DFT results

scandium gallium oxide (ScGaO3) (R3c); PBE0; calculated band gap: 6.03 eV
GeGa2Te4 (R-3m); HSE06; calculated band gap: 0.00 eV
silver lithium zinc sulfide (AgLiZnS2) (I-4m2), on the lattice of KLiZnS2; HSE06@PBE; calculated band gap: 1.33 eV
lanthanum bismuth gallium oxide (LaBiGa2O6) (P4/mmm), at 3 GPa; HSE06@PBE; calculated band gap: 3.98 eV
kyawthuite (BiSbO4) (C2/c), +1% biaxial strain in the (001) plane; PBEsol; calculated band gap: 2.59 eV
ruthenium cobalt nickel silicide (RuCoNi2Si8) (Cmmm), +1.5% biaxial strain in the (001) plane; PBE; calculated band gap: 0.00 eV
iron cobalt boride (FeCoB) (Pbcm), -0.75% uniaxial strain along [001]; PBE; calculated band gap: 0.00 eV
tungsten nitride (W2N) (P-31m), +1% biaxial strain in the (0001) plane; PW91; calculated band gap: 0.00 eV
CaZnPI (R3m); HSE06@PBE; calculated band gap: 2.47 eV
TeCl2 (P42/mnm); HSE06@PBE; calculated band gap: 1.75 eV
AlB2Sb3 (P3m1); r2SCAN+rVV10; calculated band gap: 0.00 eV
K2NiF4-type Sr2SnO4 (I4/mmm); r2SCAN+D3(BJ); calculated band gap: 3.60 eV [experiment: Sr2SnO4 (Cmce): optical gap 4.6 eV (roughly, at an unstated temperature, by optical absorption)]
GeSiO4 (Cc), +1% biaxial strain in the (100) plane; HSE06@PBE; calculated band gap: 6.60 eV
manganese selenide (MnSe) (R-3m); PBEsol; calculated band gap: 0.30 eV [experiment: MnSe (NaCl type, Fm-3m): band gap 2.5 eV]
Cd4S3Te (Cm); PBEsol; calculated band gap: 0.36 eV
In2PAs (R3m); HSEsol; calculated band gap: 0.49 eV